Simulation summary

[PBEsol] CoCuAl2 (#123): heat of formation = -0.4 eV/atom
[PBE+D3(BJ)] Ti3SnSi4S16 (#119): heat of formation = -0.8 eV/atom
[MACE-MPA-0 (machine-learned potential)] InGaAlP3 (#44): heat of formation = -0.4 eV/atom
[r²SCAN+rVV10] TaZrS4 (#10) (remark: doubtful: it includes the strain energy of another functional's geometry): heat of formation = -1.5 eV/atom
[LDA] HfNi4As2 (#136) (remark: doubtful: it includes the strain energy of another functional's geometry): heat of formation = -0.6 eV/atom
[SevenNet-0+D3(BJ) (machine-learned potential)] Ba2BiNbO6 (#87): heat of formation = -2.5 eV/atom
[LAK] Zr2VN3 (#164) (remark: doubtful: it includes the strain energy of another functional's geometry): heat of formation = -1.5 eV/atom
[rev-vdW-DF2] Hg2TeO4 (#13): heat of formation = -0.6 eV/atom
[MACE-MPA-0 (machine-learned potential)] ordered Ta0.25Nb0.75As0.5P0.5 (#25): heat of formation = -0.8 eV/atom
[r2SCAN] Cu3Ni5 (#139) (remark: doubtful: it includes the strain energy of another functional's geometry): heat of formation = 0.1 eV/atom
[PBEsol] InGaAlAs3 (#156): heat of formation = -0.3 eV/atom
[PBEsol] ordered InGa0.5Al0.5O3 (#146): heat of formation = -2.1 eV/atom
[BLYP] ZrWN2O2 (#12) (remark: doubtful: it includes the strain energy of another functional's geometry): heat of formation = -2.0 eV/atom
[PET-OMat-S (machine-learned potential)] Zr2TiC3 (#71): heat of formation = -0.8 eV/atom
[PBEsol] Ga2Te5 (I4/m): heat of formation = -0.2 eV/atom
[WC] TiSn2SiO8 (P3m1) (remark: doubtful: it includes the strain energy of another functional's geometry): heat of formation = -2.0 eV/atom
[PET-MAD-S 1.6+D3(BJ) (machine-learned potential)] WSSe (#164), atomically thin sheet, 1L: heat of formation = -0.7 eV/atom
[PET-OMAD-S (machine-learned potential)] ordered In0.6Ga0.4As (#8): heat of formation = -0.2 eV/atom
[PBE] CsAuO (Cmcm) (remark: doubtful: it includes the strain energy of another functional's geometry): heat of formation = -0.8 eV/atom
[LDA] HfSnS2Se2 (#10) (remark: doubtful: it includes the strain energy of another functional's geometry): heat of formation = -0.9 eV/atom
[PBE] Ga4In4As3PSb4 (P3m1): heat of formation = -0.2 eV/atom
[LDA] Cs6Y2ScAs3Se3 (#189) (remark: doubtful: it includes the strain energy of another functional's geometry): heat of formation = -0.7 eV/atom
[LDA] TiMo5 (#123) (remark: doubtful: it includes the strain energy of another functional's geometry): heat of formation = -0.1 eV/atom
[PET-OMat-S (machine-learned potential)] TaW3CN3 (#156): heat of formation = -0.4 eV/atom
[PBEsol] GaAlO3 (#155) (remark: doubtful: it includes the strain energy of another functional's geometry): heat of formation = -2.5 eV/atom
[PBE] RhCo (#187) (remark: doubtful: it includes the strain energy of another functional's geometry): heat of formation = 0.1 eV/atom
[revPBE] AlB3N4, sheet: heat of formation = -0.9 eV/atom
[PBEsol] Ca3LaIn4 (#119): heat of formation = -0.5 eV/atom
[PET-OMat-S (machine-learned potential)] In5Ga3Al2As10 (Pm): heat of formation = -0.3 eV/atom
[PBEsol] Ta2TiC3 (#164): heat of formation = -0.8 eV/atom
[PET-OMAD-S (machine-learned potential)] hexagonal GaN: heat of formation = -0.6 eV/atom; vs expt.: formation enthalpy -130 kJ/mol (a quantity whose measured values have been debated)
[SevenNet-0 (machine-learned potential)] rock-salt CaSe: heat of formation = -2.0 eV/atom; vs expt.: formation enthalpy -88 kcal/mol (298 K)